Q: What does HSE06+D3 give for Mg2GeSe4 [I-4]?
A: The V/N is 24.7 Å³/atom.

Task: estimate the r2SCAN result for orthorhombic NaNO₂ [Imm2, no. 44].
Answer: self-trapping energy E_ST of a hole 1.52 eV and single-particle level of the hole polaron measured from the VBM 3.09 eV

Task: estimate the the study of a defect (r2SCAN+rVV10, against HSE06's band edges) result for the Hᵢ defect in hexagonal W₂Rb₃Br₉ [P6₃/m, no. 176].
Answer: ΔH_f of the defect at E_F = E_VBM + E_g/2 in its most favorable growth limit 1.71 eV and formation energy of H_i⁺ at the VBM 1.10 eV

Q: What does r2SCAN+rVV10 give for the (0001) rhombohedral BaK₂O₂ surface [R3̄m, no. 166]?
A: The specific surface energy is 0.08 J m-2.

Q: What does r2SCAN give for orthorhombic NiAcGe₂ [Cmcm, no. 63]?
A: The calculated density is 8.64 g/cm^3, the signed distance to the hull of all other phases (positive above) is -44 meV atom⁻¹, the cohesive energy E_c is 4.71 eV per atom and the DOS at E_F is 0.46 per eV per atom.

Task: estimate the r2SCAN+rVV10 result for Y4Ni4I [P-3m1] (remark: the magnetic order is undecided).
Answer: maximum atomic magnetic moment μ_max 0.36 Bohr magnetons, μ_0M_s 0.00 T, spin polarization ratio at the Fermi energy (absolute value) 0.0 % and magnetic energy difference ΔE = E_other − E_FM (lowest-energy other order) -1.8 meV per magnetic atom

Task: estimate the VASP (PBEsol with hybrid band edges) result for a 4H-SiC crystal grown in hydrogen (10^−1 bar, 2200 °C, anion share 1) with Al incorporated at 10^20.5 cm⁻³ and then heat-treated at 1200 °C (remark: hydrogen from H2 or its compound with the anion, whichever gives it the lower chemical potential).
Answer: log10 of the hole concentration in cm⁻³ 18.20, acceptor binding energy 0.354 eV, common logarithm of the solubility per cubic centimeter 20.36 and chemical potential excess over saturation 0.116 eV

Measurements on PbF2 (Fm-3m) find a band gap of 5.0 eV (CaF2 type, approximate) and a density of 7.79 g/cm³ (fluorite, single crystal, 300 K, X-ray density).
Q: What does HSE06+D3 give for β-PbF₂?
A: The theoretical E_g^dir is 5.86 eV, the calculated density is 7.91 g/cm^3 and the signed distance to the hull of all other phases (positive above) is -197 meV atom⁻¹.

Task: estimate the PBE result for orthorhombic LuSi [Pnma, no. 62].
Answer: formation energy from the elements -0.79 eV per atom

Task: estimate the DFT code (PBE) result for Pt/Pd/Au(111) at +1% strain, 300 °C, 100 Pa (remark: counted from water less hydrogen).
Answer: energy of adsorbed oxygen 0.47 eV

Q: What does r2SCAN+rVV10 give for triclinic Tl₈Si₃Te₃Se₇ [P1̄, no. 2]?
A: The calculated density is 6.73 g/cm^3, the signed distance to the hull of all other phases (positive above) is 47 meV atom⁻¹ and the cohesive energy E_c is 3.26 eV per atom.

Task: estimate the r2SCAN+rVV10 result for orthorhombic GaTlF₄ [Pnma, no. 62].
Answer: calculated density 6.88 g/cm^3, signed distance to the hull of all other phases (positive above) -34 meV atom⁻¹ and cohesive energy E_c 4.16 eV per atom

Experimentally, BaSnP2O8 (C2/m) has a volume of 14.13 Å³/atom (293 K, diffraction).
Q: What does r2SCAN give for yavapaiite-type BaSnP₂O₈?
A: The V/N is 14.2 Å³/atom.

Task: estimate the r2SCAN result for orthorhombic W₂ScB₄ [Immm, no. 71].
Answer: magnetic moment per atom 0.00 Bohr magnetons per atom

Task: estimate the r2SCAN result for tetragonal CdNa₂S₂ [P4̄m2, no. 115].
Answer: V/N 21.7 Å³/atom

Q: What does r2SCAN give for triclinic Cu₅TlSe₃ [P1, no. 1]?
A: The calculated density is 7.51 g/cm^3 and the cohesive energy E_c is 3.40 eV per atom.

Task: estimate the DFT code (PBE) result for Au(100)|NiO|MgO at −1% strain.
Answer: electron work function 3.46 eV, E_ord 147 meV, film stress 0.660 N/m and work per unit area to separate the interface into two free surfaces 0.560 J m-2

Q: What does Quantum ESPRESSO (PBE, equivalent core) give for the +0.5%-strained HO–Si(O)–O–Si–CH₃ dimer surface?
A: The O 1s XPS peak shift is 0.48 eV and the Si 2p XPS shift of the right-hand atom is 1.24 eV.

Q: What does r2SCAN give for tetragonal Hf₂GeO₆ [I4₁/a, no. 88]?
A: The V/N is 10.7 Å³/atom.

Task: estimate the r2SCAN result for the neutral V_{O} defect in triclinic Ac₄As₄O₁₃ [P1, no. 1].
Answer: ΔM_tot per vacancy 0.00 Bohr magnetons

Q: What does RPBE give for the (0 0 1) tetragonal Bi₂NiHo surface [P4/nmm, no. 129]?
A: The ΔE_C (RPBE) is 3.52 eV and the E_ads of CH₃ (RPBE) is 0.85 eV.

Q: What does r2SCAN give for scheelite-type BiAsO₄?
A: The magnetic moment per atom is 0.00 Bohr magnetons per atom.

Task: estimate the VASP (PBEsol with hybrid band edges) result for GaSb:Zn (20% GaAs, [Zn] = 10^18.2 cm⁻³, growth temperature 450 °C, anion share 0.3).
Answer: log10 of the hole concentration in cm⁻³ 18.20, common logarithm of the compensating charge per cubic centimetre 12.75 and chemical potential excess over saturation -0.466 eV

Task: estimate the r2SCAN+U, at the ground state's structure result for chalcopyrite CaGeN₂.
Answer: estimated E_CBM − E_5d for Eu²⁺ 0.26 eV

Q: What does HSE06 give for Cs2PdBr4F2 [I4/mmm]?
A: The theoretical bandgap is 1.21 eV.

Task: estimate the PBE result for tetragonal Al₂BaGe₂ [I4/mmm, no. 139].
Answer: formation energy from the elements -0.41 eV per atom

Q: What does r2SCAN give for Fe2P-type NiCoP?
A: The magnetic moment per atom is 0.00 Bohr magnetons per atom.

Task: estimate the HSE (33% exact exchange) defect energies in mass action result for ZnTe (dopant: As, doping density: 10^17.1/cm³, growth: 700 °C at anion share 0.5).
Answer: log10 of the hole concentration in cm⁻³ 17.05 and chemical potential excess over saturation -0.611 eV

Task: estimate the r2SCAN result for Ra3Ac4O9 [R3].
Answer: calculated density 8.17 g/cm^3, signed distance to the hull of all other phases (positive above) 54 meV atom⁻¹ and cohesive energy E_c 5.88 eV per atom

Q: What does VASP (PBEsol) give for SnSe (dopant: Li, doping density: 10^19.75/cm³, growth: 500 °C at anion share 1)?
A: The log10 of the hole concentration in cm⁻³ is 20.16, the acceptor binding energy is 0.00087 eV, the common logarithm of the solubility per cubic centimeter is 20.44 and the chemical potential excess over saturation is -0.186 eV.

Task: estimate the VASP (PBEsol with hybrid band edges) result for a solid solution of 47 mol% GaAs in InAs, Zn-doped at a level of 10^16.1 cm⁻³, grown under hydrogen (10^−1 bar, 500 °C, anion share 0.2) and thermally annealed at 400 °C (remark: an upper limit).
Answer: common logarithm of the compensating charge per cubic centimetre 12

Task: estimate the a learned potential, which relaxed it where DFT didn't result for tetragonal Ta₂Ti₅C₂N₆ [I4/mmm, no. 139].
Answer: MLIP equilibrium volume V_0 10.32 Å³/atom, ML-potential formation energy at its own relaxed geometry -1.354 eV per atom and energy above the hull after geometry optimization with a machine-learning force field alone 111 meV atom⁻¹